Simulation summary

Q: What does PET-OMat-S (machine-learned potential) give for Rb2FeF5 (P4/mmm) (+1.5% uniaxial strain along [001])?
A: The volume is 20.4 Å³/atom.
When unstrained Rb2FeF5 (Pnma) is measured, the volume is 16.48 Å³/atom (diffraction).

Task: estimate the PBEsol+D3(BJ) result for SbGa2NAs2 (Imm2) (remark: doubtful: it includes the strain energy of another functional's geometry).
Answer: formation enthalpy 0.12 eV atom⁻¹